Relaxed structures from a DFT study of C on O's site in NbO2 (I41/a)

They can include metastable forms and reference structures, such as a clean host or a free molecule. Learned potentials proposed many of the starting structures, and made any amorphous part.

A periodic cell (CNb32O63, charge -1, net moment 1 μB), relaxed in HSE06 with forces of up to 0.11 eV/Å left:
96
Lattice="-6.8629 -6.8629 -2.9952 -6.8629 6.8629 -2.9952 0 0 -11.981" pbc="T T T"
O -12.019 0.181 -16.442
O -7.05 -5.132 -15.006
O -10.614 -1.712 -14.987
O -10.102 1.694 -14.966
O -7.047 1.73 -14.929
Nb -8.722 -1.716 -14.782
Nb -5.14 -1.567 -13.679
Nb -5.149 5.004 -13.655
Nb -8.591 1.864 -13.647
O -12.014 0.316 -13.495
O -5.157 0.337 -13.478
O -5.147 3.101 -13.484
O -8.646 3.786 -13.478
O -5.163 -3.615 -13.429
O -8.565 -3.249 -13.432
O -8.57 -0.187 -13.439
Nb -12.018 -1.582 -13.277
Nb -1.825 -1.709 -12.194
Nb -5.311 -5.151 -12.135
Nb -8.416 -1.713 -12.128
O -3.731 -1.7 -12.076
O -7.223 -5.172 -11.99
O -10.469 -1.727 -11.961
O -6.494 -1.719 -12.022
O -9.969 1.705 -11.995
O -7.22 1.726 -11.996
O -3.245 1.74 -12.029
O -6.572 5.152 -11.978
Nb -11.873 1.701 -11.791
Nb -5.307 1.726 -11.83
Nb -8.46 5.149 -11.834
Nb -1.728 1.576 -10.676
O -5.154 3.266 -10.556
O -5.116 -3.83 -10.517
O -8.612 -3.103 -10.505
O -8.611 -0.313 -10.505
O -1.769 -0.337 -10.486
O -5.097 0.224 -10.539
O -8.606 3.619 -10.541
Nb -5.099 -1.889 -10.381
O -12.022 0.178 -10.446
Nb -8.589 -4.991 -10.326
Nb -8.594 1.57 -10.306
Nb -5.01 1.727 -9.184
C -6.569 -1.68 -9.135
O -7.048 -5.154 -9.042
O -10.651 -1.713 -8.978
O -7.052 1.746 -8.967
O -3.105 1.73 -9.001
O -3.789 -1.712 -8.927
O -10.114 1.724 -8.946
O -6.672 5.129 -8.929
Nb -8.601 -1.709 -8.752
Nb -8.58 1.846 -7.659
Nb -5.345 -1.554 -7.574
Nb -5.109 4.988 -7.631
O -5.154 -3.64 -7.461
O -1.743 -0.194 -7.536
O -12.018 0.338 -7.455
O -5.158 0.375 -7.491
O -5.144 3.078 -7.481
O -8.578 3.774 -7.477
O -8.609 -3.284 -7.418
O -8.628 -0.148 -7.413
Nb -11.976 -1.568 -7.348
Nb -5.295 -5.154 -6.16
Nb -8.463 -1.716 -6.154
Nb -1.86 -1.716 -6.18
O -7.206 -5.155 -5.981
O -10.474 -1.717 -5.954
O -3.741 -1.72 -5.959
O -9.966 1.746 -5.97
O -7.205 1.714 -5.994
O -3.243 1.709 -6.025
O -6.487 5.148 -5.99
O -6.502 -1.721 -5.916
Nb -8.405 5.147 -5.856
Nb -11.864 1.714 -5.8
Nb -5.293 1.706 -5.829
Nb -1.713 1.59 -4.684
O -5.143 -3.784 -4.494
O -8.573 -3.093 -4.493
O -8.562 -0.324 -4.485
O -1.705 -0.331 -4.492
O -5.156 0.172 -4.536
O -5.164 3.236 -4.51
O -8.546 3.619 -4.548
Nb -8.577 -4.999 -4.335
Nb -5.122 -1.88 -4.31
Nb -8.573 1.575 -4.312
Nb -5.004 1.705 -3.186
O -6.676 -1.727 -3.033
O -3.597 -1.715 -3.008
O -3.107 1.693 -2.984
O -6.673 5.14 -2.972
O -1.684 -0.186 -1.558

A periodic cell (CNb32O63, charge -2), relaxed in HSE06 with forces of up to 0.14 eV/Å left:
96
Lattice="-6.8629 -6.8629 -2.9952 -6.8629 6.8629 -2.9952 0 0 -11.981" pbc="T T T"
O -12.01 0.182 -16.441
O -7.05 -5.128 -14.99
O -10.605 -1.711 -14.987
O -10.096 1.691 -14.974
O -7.042 1.728 -14.922
Nb -8.713 -1.716 -14.777
Nb -5.127 -1.567 -13.674
Nb -5.135 5.006 -13.662
Nb -8.59 1.864 -13.647
O -12.009 0.321 -13.495
O -5.152 0.34 -13.476
O -5.138 3.102 -13.483
O -8.645 3.781 -13.474
O -5.159 -3.614 -13.425
O -8.574 -3.251 -13.426
O -8.574 -0.185 -13.434
Nb -12.02 -1.583 -13.274
Nb -1.81 -1.707 -12.195
Nb -5.31 -5.148 -12.132
Nb -8.396 -1.713 -12.115
O -6.492 -1.719 -12.054
O -3.716 -1.703 -12.088
O -7.223 -5.174 -11.996
O -10.471 -1.727 -11.971
O -9.973 1.713 -11.996
O -7.216 1.727 -11.996
O -3.245 1.738 -12.031
O -6.571 5.148 -11.978
Nb -11.878 1.709 -11.799
Nb -5.304 1.728 -11.826
Nb -8.471 5.15 -11.823
Nb -1.731 1.577 -10.675
O -5.104 -3.841 -10.525
O -8.626 -3.114 -10.518
O -8.625 -0.301 -10.519
O -1.77 -0.333 -10.479
O -12.021 0.183 -10.461
O -5.084 0.221 -10.549
O -5.143 3.262 -10.547
O -8.6 3.619 -10.533
Nb -5.065 -1.883 -10.352
Nb -8.592 -4.988 -10.326
Nb -8.599 1.57 -10.307
C -6.611 -1.69 -9.259
Nb -5.016 1.716 -9.182
O -7.048 -5.161 -9.048
O -10.67 -1.713 -8.965
O -3.111 1.72 -8.998
O -7.054 1.754 -8.976
O -3.768 -1.71 -8.892
O -10.122 1.738 -8.949
O -6.666 5.126 -8.931
Nb -8.541 -1.705 -8.723
Nb -8.58 1.831 -7.663
Nb -5.415 -1.568 -7.585
Nb -5.1 4.983 -7.626
O -5.178 -3.633 -7.464
O -1.733 -0.194 -7.527
O -5.188 0.361 -7.495
O -5.141 3.069 -7.485
O -8.573 3.779 -7.472
O -8.585 -3.315 -7.402
Nb -11.965 -1.567 -7.357
O -8.612 -0.109 -7.393
O -12.024 0.348 -7.444
Nb -5.294 -5.155 -6.165
Nb -8.423 -1.714 -6.175
Nb -1.876 -1.716 -6.166
O -7.198 -5.166 -5.973
O -10.469 -1.712 -5.983
O -3.75 -1.722 -5.956
O -7.197 1.725 -5.987
O -3.249 1.696 -6.032
O -9.962 1.759 -5.955
O -6.476 5.152 -5.999
O -6.481 -1.716 -5.861
Nb -8.398 5.149 -5.862
Nb -11.858 1.714 -5.799
Nb -5.29 1.701 -5.825
Nb -1.714 1.607 -4.686
O -5.139 -3.792 -4.488
O -8.57 -3.099 -4.487
O -8.555 -0.318 -4.476
O -1.698 -0.333 -4.491
O -5.146 0.172 -4.521
O -5.173 3.231 -4.499
O -8.529 3.622 -4.546
Nb -8.573 -4.996 -4.333
Nb -5.116 -1.887 -4.304
Nb -8.564 1.573 -4.311
Nb -5 1.704 -3.184
O -6.67 -1.73 -3.024
O -3.58 -1.711 -3.004
O -3.105 1.688 -2.977
O -6.67 5.142 -2.956
O -1.673 -0.184 -1.558

A periodic cell (CNb32O63), relaxed in DD-RSH-CAM with forces of up to 0.21 eV/Å left:
96
Lattice="-6.8629 -6.8629 -2.9952 -6.8629 6.8629 -2.9952 0 0 -11.981" pbc="T T T"
O -12.02 0.182 -16.436
O -7.05 -5.14 -15.012
O -10.616 -1.719 -14.98
O -10.093 1.687 -14.958
O -7.048 1.716 -14.925
Nb -8.722 -1.725 -14.805
Nb -5.128 -1.581 -13.665
Nb -8.586 1.852 -13.642
Nb -5.15 4.996 -13.634
O -12.015 0.298 -13.506
O -5.149 0.318 -13.47
O -5.146 3.096 -13.483
O -8.633 3.771 -13.472
O -5.163 -3.623 -13.417
O -8.559 -3.25 -13.445
O -8.564 -0.204 -13.449
Nb -12.014 -1.593 -13.29
Nb -8.458 -1.725 -12.152
Nb -1.835 -1.721 -12.185
Nb -5.302 -5.156 -12.129
O -7.216 -5.173 -11.986
O -10.475 -1.727 -11.956
O -6.505 -1.722 -11.987
O -3.734 -1.723 -12.04
O -9.961 1.677 -11.987
O -7.213 1.711 -11.991
O -3.236 1.73 -12.029
O -6.579 5.146 -11.973
Nb -8.459 5.138 -11.85
Nb -11.864 1.674 -11.784
Nb -5.299 1.711 -11.825
Nb -1.721 1.566 -10.674
O -5.162 3.26 -10.57
O -5.123 -3.833 -10.497
O -8.604 -3.104 -10.506
O -8.59 -0.34 -10.486
O -1.759 -0.342 -10.484
O -5.118 0.23 -10.513
O -8.607 3.613 -10.546
Nb -5.196 -1.892 -10.402
O -12.002 0.16 -10.412
Nb -8.577 -5.014 -10.324
Nb -8.583 1.571 -10.302
Nb -4.997 1.745 -9.169
O -7.045 -5.162 -9.035
O -10.632 -1.73 -8.95
C -6.51 -1.731 -8.977
O -3.821 -1.721 -8.977
O -7.051 1.738 -8.956
O -3.098 1.739 -9.002
O -10.095 1.703 -8.937
O -6.672 5.126 -8.935
Nb -8.697 -1.723 -8.825
Nb -8.57 1.85 -7.652
Nb -5.13 4.998 -7.645
O -5.108 -3.674 -7.458
Nb -5.243 -1.546 -7.533
O -1.754 -0.207 -7.547
O -12.011 0.315 -7.457
O -5.126 0.388 -7.491
O -5.134 3.096 -7.456
O -8.572 3.762 -7.477
O -8.601 -3.256 -7.44
O -8.621 -0.198 -7.441
Nb -12.007 -1.58 -7.318
Nb -5.287 -5.16 -6.15
Nb -8.474 -1.724 -6.161
Nb -1.838 -1.725 -6.179
O -7.199 -5.151 -5.988
O -6.513 -1.721 -5.968
O -3.716 -1.733 -5.953
O -9.965 1.723 -5.974
O -7.197 1.696 -6.002
O -3.228 1.716 -6.021
O -6.503 5.141 -5.99
O -10.484 -1.728 -5.945
Nb -11.861 1.715 -5.799
Nb -5.287 1.706 -5.828
Nb -8.411 5.139 -5.842
Nb -1.704 1.57 -4.678
O -5.14 -3.774 -4.501
O -8.574 -3.094 -4.506
O -8.566 -0.339 -4.498
O -1.701 -0.334 -4.493
O -5.149 0.169 -4.548
O -5.158 3.231 -4.514
O -8.547 3.609 -4.545
Nb -8.574 -5.012 -4.336
Nb -5.123 -1.873 -4.3
Nb -8.569 1.568 -4.311
Nb -5.003 1.691 -3.179
O -6.665 -1.731 -3.022
O -3.605 -1.723 -3.012
O -3.107 1.698 -2.991
O -6.676 5.128 -2.947
O -1.689 -0.196 -1.55

A periodic cell (CNb32O63, charge -1, net moment 1 μB), relaxed in DD-RSH-CAM with forces of up to 0.12 eV/Å left:
96
Lattice="-6.8629 -6.8629 -2.9952 -6.8629 6.8629 -2.9952 0 0 -11.981" pbc="T T T"
O -12.019 0.187 -16.442
O -7.055 -5.131 -15.007
O -10.606 -1.712 -14.989
O -10.095 1.696 -14.964
O -7.051 1.727 -14.926
Nb -8.718 -1.717 -14.783
Nb -5.14 -1.572 -13.678
Nb -5.148 5.008 -13.656
Nb -8.589 1.86 -13.644
O -12.013 0.31 -13.495
O -5.155 0.329 -13.477
O -5.148 3.109 -13.485
O -8.641 3.78 -13.476
O -5.165 -3.619 -13.424
O -8.566 -3.245 -13.431
O -8.571 -0.193 -13.437
Nb -12.014 -1.585 -13.279
Nb -1.821 -1.71 -12.194
Nb -5.308 -5.15 -12.132
Nb -8.421 -1.715 -12.126
O -3.724 -1.702 -12.078
O -7.217 -5.171 -11.991
O -10.474 -1.727 -11.955
O -6.5 -1.719 -12.021
O -9.974 1.706 -11.993
O -7.213 1.725 -11.995
O -3.239 1.738 -12.032
O -6.574 5.153 -11.978
Nb -11.875 1.7 -11.792
Nb -5.303 1.727 -11.832
Nb -8.454 5.149 -11.836
Nb -1.728 1.578 -10.675
O -5.154 3.263 -10.56
O -5.117 -3.827 -10.518
O -8.614 -3.112 -10.506
O -8.612 -0.306 -10.504
O -1.766 -0.333 -10.486
O -5.101 0.232 -10.538
O -8.603 3.624 -10.544
Nb -5.098 -1.887 -10.384
O -12.022 0.184 -10.443
Nb -8.588 -4.994 -10.327
Nb -8.594 1.572 -10.307
Nb -5.012 1.73 -9.182
C -6.572 -1.684 -9.131
O -7.053 -5.155 -9.043
O -10.663 -1.713 -8.977
O -7.058 1.746 -8.966
O -3.111 1.73 -9.003
O -3.796 -1.713 -8.931
O -10.109 1.725 -8.942
O -6.666 5.13 -8.931
Nb -8.616 -1.709 -8.749
Nb -8.579 1.843 -7.657
Nb -5.337 -1.553 -7.573
Nb -5.114 4.992 -7.63
O -5.156 -3.647 -7.462
O -1.742 -0.201 -7.54
O -5.16 0.375 -7.49
O -5.145 3.083 -7.48
O -8.575 3.769 -7.476
O -8.61 -3.281 -7.416
Nb -11.983 -1.568 -7.354
O -8.628 -0.152 -7.41
O -12.018 0.334 -7.448
Nb -5.291 -5.151 -6.159
Nb -8.47 -1.717 -6.151
Nb -1.856 -1.717 -6.178
O -7.199 -5.155 -5.98
O -10.48 -1.716 -5.957
O -3.732 -1.723 -5.958
O -9.971 1.746 -5.967
O -7.199 1.715 -5.991
O -3.237 1.709 -6.026
O -6.494 5.147 -5.991
O -6.503 -1.72 -5.925
Nb -8.413 5.146 -5.858
Nb -11.866 1.716 -5.801
Nb -5.29 1.708 -5.831
Nb -1.712 1.592 -4.681
O -8.545 3.623 -4.55
O -5.143 -3.777 -4.494
O -8.573 -3.099 -4.494
O -8.563 -0.319 -4.484
O -1.703 -0.327 -4.493
O -5.153 0.177 -4.542
O -5.163 3.23 -4.506
Nb -8.576 -5.003 -4.337
Nb -5.123 -1.875 -4.314
Nb -8.571 1.577 -4.312
Nb -5.006 1.703 -3.185
O -6.671 -1.726 -3.036
O -3.602 -1.717 -3.013
O -3.112 1.693 -2.984
O -6.67 5.14 -2.968
O -1.686 -0.191 -1.56

A periodic cell (CNb32O63, charge -2), relaxed in DD-RSH-CAM with forces of up to 0.13 eV/Å left:
96
Lattice="-6.8629 -6.8629 -2.9952 -6.8629 6.8629 -2.9952 0 0 -11.981" pbc="T T T"
O -12.01 0.189 -16.441
O -7.055 -5.127 -14.99
O -10.598 -1.712 -14.989
O -10.089 1.693 -14.972
O -7.045 1.725 -14.919
Nb -8.709 -1.717 -14.779
Nb -5.128 -1.572 -13.673
Nb -5.135 5.01 -13.662
Nb -8.588 1.86 -13.644
O -12.008 0.315 -13.494
O -5.15 0.333 -13.476
O -5.138 3.109 -13.485
O -8.641 3.775 -13.473
O -5.159 -3.618 -13.419
O -8.575 -3.246 -13.426
O -8.575 -0.191 -13.433
Nb -12.017 -1.586 -13.276
Nb -1.806 -1.708 -12.196
Nb -5.307 -5.147 -12.129
Nb -8.402 -1.715 -12.114
O -6.499 -1.718 -12.057
O -3.709 -1.704 -12.091
O -7.216 -5.173 -11.997
O -10.477 -1.727 -11.964
O -9.977 1.714 -11.994
O -7.209 1.726 -11.995
O -3.239 1.737 -12.033
O -6.574 5.15 -11.978
Nb -11.879 1.708 -11.8
Nb -5.299 1.728 -11.828
Nb -8.467 5.149 -11.825
Nb -1.731 1.579 -10.673
O -5.144 3.259 -10.55
O -5.105 -3.838 -10.526
O -8.625 -3.123 -10.521
O -8.624 -0.293 -10.519
O -1.768 -0.328 -10.479
O -12.021 0.189 -10.458
O -5.089 0.228 -10.547
O -8.597 3.623 -10.537
Nb -5.064 -1.88 -10.353
Nb -8.592 -4.992 -10.327
Nb -8.599 1.573 -10.308
C -6.616 -1.695 -9.254
Nb -5.017 1.719 -9.18
O -7.052 -5.161 -9.049
O -10.684 -1.712 -8.965
O -3.117 1.72 -9
O -7.059 1.753 -8.974
O -3.771 -1.711 -8.897
O -10.117 1.738 -8.945
O -6.661 5.127 -8.933
Nb -8.554 -1.706 -8.721
Nb -8.579 1.828 -7.661
Nb -5.403 -1.567 -7.585
Nb -5.106 4.987 -7.625
O -5.179 -3.638 -7.464
O -1.733 -0.2 -7.531
O -5.188 0.36 -7.495
O -5.143 3.074 -7.485
O -8.57 3.774 -7.472
O -8.586 -3.311 -7.401
Nb -11.974 -1.567 -7.363
O -8.612 -0.113 -7.391
O -12.025 0.344 -7.437
Nb -5.289 -5.152 -6.164
Nb -8.429 -1.715 -6.173
Nb -1.871 -1.717 -6.164
O -7.191 -5.165 -5.972
O -10.477 -1.712 -5.987
O -3.739 -1.724 -5.952
O -7.191 1.724 -5.985
O -3.244 1.697 -6.033
O -9.967 1.757 -5.951
O -6.483 5.152 -6.001
O -6.481 -1.715 -5.869
Nb -8.406 5.148 -5.864
Nb -11.86 1.717 -5.801
Nb -5.287 1.703 -5.826
Nb -1.713 1.609 -4.683
O -5.138 -3.786 -4.487
O -8.57 -3.105 -4.489
O -8.555 -0.313 -4.475
O -1.697 -0.329 -4.492
O -5.144 0.177 -4.526
O -5.173 3.225 -4.494
O -8.529 3.626 -4.548
Nb -8.572 -5 -4.334
Nb -5.119 -1.881 -4.309
Nb -8.563 1.575 -4.311
Nb -5.002 1.703 -3.182
O -6.666 -1.73 -3.026
O -3.585 -1.714 -3.009
O -3.109 1.689 -2.978
O -6.668 5.142 -2.95
O -1.674 -0.189 -1.562
